DFT results

r2SCAN meta-GGA run on magnesium titanium tungsten nitride MgTiW3N6 (space group P1, #1) finished: ΔE_f = -1.0 eV atom⁻¹
r2SCAN meta-GGA run on Pd-Cu-Ag compound Pd2CuAg7 (space group Pm, #6) finished: ΔE_f = 0.0 eV atom⁻¹
HSE06 with charge correction, and PBE+U band edges corrected to HSE06 run on Sr in Ga30In6N36 finished: defect energy level relative to the valence band maximum = 0.9406 eV, E_PL = 1.13 eV
r2SCAN meta-GGA run on CmAl4 (space group Imma, #74), H(i) finished: binding energy of a single interstitial H atom = -0.29 eV, V(host + one H atom) − V(host) = 3.0 Å^3, change in total magnetic moment of the cell on adding one H atom = 0.07 μ_B
r2SCAN meta-GGA run on barium cadmium zinc oxide Ba3Cd2Zn4O9 (space group C2/m, #12) finished: net magnetic moment μ = 0.0 Bohr magnetons per atom
r²SCAN+rVV10 run on Ba2F2Te (space group P-3m1, #164) finished: ΔE_f = -3.3 eV atom⁻¹
r2SCAN meta-GGA run on tantalum silicide Ta2Si (space group I4/mcm, #140), (1 0 1) slab finished: surface formation energy = 2.8 J/m^2
r²SCAN+rVV10 run on mercury thorium vanadium oxide HgThV2O8 (space group I-4m2, #119) finished: net magnetic moment μ = 0.0 Bohr magnetons per atom
Our DFT code (r²SCAN) run on zinc-doped GaSb with a dopant concentration of 10^18.8 cm⁻³, grown at 400 °C and anion share 0.6 finished: common logarithm of the number of holes per cubic centimeter = 18.80, base-10 logarithm of the equilibrium solubility in cm⁻³ = 20.58, thermodynamic supersaturation = -0.705 eV
an independent-particle absorption spectrum with spin-orbit coupling (PBE, with HSE06's shift) run on indium zirconium iodide In2ZrI6 (space group P21/c, #14), gap: HSE06, wavelength: 589, thickness: 500 finished: calculated blueshift of the optical absorption onset from the electronic band gap, spin–orbit effects included = 0.16 eV, variation of the optical absorption onset with polarisation (SOC included) = 0.07 eV, absorption coefficient α at λ = 589 nm (SOC included) = 9.82 per μm, upper limit of solar power conversion efficiency (PCE) for a 500 nm film with SOC included = 23.0 %, refractive index n at 589 nm (with SOC) = 3.77, Δn (589 nm, with SOC) = 0.573
r2SCAN meta-GGA run on KHCO2 (space group Cmcm, #63) finished: ρ = 2.04 g/cm3, ΔE vs. competing phases = 96 meV atom⁻¹, atomization energy per atom = 4.67 eV atom⁻¹
HSE (25% exact exchange in Si, 33% in Ge) defect energies with mass action run on Ge, doped with 10^20.64 cm⁻³ Ga, grown at 900 °C finished: common logarithm of the number of holes per cubic centimeter = 20.64, base-10 logarithm of the equilibrium solubility in cm⁻³ = 20.72
r2SCAN meta-GGA run on melilite-type MgO7Si2Sr2 finished: atomic volume = 14 Å³/atom; vs experiment: volume 13.81 Å³/atom (293 K, diffraction)
GGA-PBEsol run on ⅔ CN + ⅓ As on the C face of 3C-SiC(111) at −2.3% strain finished: energy of grafting = 0.403 eV per site
r²SCAN+D4 run on ILi3O (space group Cmcm, #63), (0 1 0) slab finished: ionization potential = 6.2 eV
r²SCAN+rVV10 run on zinc gallium aluminum selenide ZnGaAlSe4 (space group I-4, #82) finished: net magnetic moment μ = 0.0 Bohr magnetons per atom
VASP (PBEsol) run on silicon strained by +0.6% and containing 7.5×10¹⁴ boron atoms per cm³ finished: BE = 32.9 meV, rms radial extent = 3.15 nm, impurity freeze-out temperature = 63.7 K
VASP (PBEsol) run on mercury-doped GaAs with a dopant concentration of 10^20.1 cm⁻³, grown at 550 °C and anion share 0.42 (remark: in holes, at the solubility limit) finished: base-10 logarithm of the doping limit per cm³ = 17.00
VASP (PBEsol) run on niobium-doped WS2 with a dopant concentration of 10^20.7 cm⁻³, grown at 1100 °C and anion share 0.7 finished: common logarithm of the number of holes per cubic centimeter = 20.70, base-10 logarithm of the equilibrium solubility in cm⁻³ = 20.87, thermodynamic supersaturation = -0.139 eV
r2SCAN meta-GGA run on KNaSiO3 (space group P21) finished: calculated bandgap = 4.7 eV
optB86b-vdW run on actinium bismuth iodide Ac2BiI2 (space group R-3m, #166) finished: ρ = 7.08 g/cm3, electronic density of states at the Fermi level N(E_F) = 0.37 per eV per atom
r2SCAN meta-GGA run on tin niobium sulfide SnNbS2 (space group P3m1, #156) finished: net magnetic moment μ = 0.0 Bohr magnetons per atom
r2SCAN meta-GGA run on rhombohedral AlF6K2Li finished: net magnetic moment μ = 0.0 Bohr magnetons per atom
r²SCAN+rVV10 run on sodium aluminum sulfide NaAlS2 (space group P63mc, #186) finished: ρ = 2.23 g/cm3, ΔE vs. competing phases = 259 meV atom⁻¹, atomization energy per atom = 3.91 eV atom⁻¹